RbBe$_3$NiF$_9$ (P$\bar{6}$c2) | r²SCAN | magnetic moment per atom: 0.14 μB per atom
SnSi$_5$C$_2$Ge$_4$ (Cm) | r²SCAN | cell volume per atom: 18.2 Å³/atom
InTlS$_2$-III (P6$_3$/mmc) | PET-OMAD-S (machine-learned potential) | cell volume per atom: 23.3 Å³/atom; vs experiment: volume = 23.43 Å³/atom (diffraction)
CaFeCoAs2 (I-4m2) | PET-OMat-S (machine-learned potential) | E$_{form}$: -0.56 eV/atom
WNb2VO8 (Pm), +1.5% uniaxial strain along [100] | GGA-PBEsol | a-axis lattice constant: 4.889 angstrom | length of lattice vector b: 2.847 angstrom | c-axis lattice parameter: 9.541 angstrom | theoretical density: 6.859 g/cm³ | average nearest-neighbour interatomic distance: 1.972 angstrom | minimum distance from O to its nearest neighbors: 1.908 angstrom
Sc3AlN (Pm-3m) | PET-OMat-S (machine-learned potential) | cell volume per atom: 17.3 Å³/atom
HfZrSiGe (Pm) | LDA | DOS near E$_F$ (about ±0.4 eV): 0.342 states/eV per atom
GaSn$_{11}$ (Cm), biaxially strained by -2.4% in the (001) plane | GGA-PBEsol (remark: doubtful) | strain-induced change in total energy: 8.266 meV atom⁻¹
Al$_4$PAs$_3$ (R3m), biaxially strained by -3% in the (0001) plane | GGA-PBEsol | lowest zone-centre optic mode frequency (negative when imaginary): 55.68 1/cm | average high-frequency dielectric constant: 9.136 | zero-frequency electronic refractive index (directional average): 3.022
L10 PdFe (P4/mmm) | r²SCAN | DOS near E$_F$ (about ±0.2 eV): 0.585 states/eV per atom | mean Fermi velocity ⟨v$_F$⟩: 5.312 10⁵ m/s | near-E$_F$ spin polarization: -55.20 % | largest single-site spin moment (m$_{max}$): 3.167 μB; vs experiment: ordered moment = 3.01 μB (for Fe, extrapolated from room temperature to 0 K, by neutron diffraction)
ZrH4 (C2/c) | LDA | calculated energy band gap: 3.42 eV
ScIn$_3$O$_6$ (Cm), at the lattice parameters of ScGa$_3$O$_6$ | GGA-PBEsol | average nearest-neighbour interatomic distance: 2.006 angstrom | mean radius of the first coordination shell around the indium site: 2.064 angstrom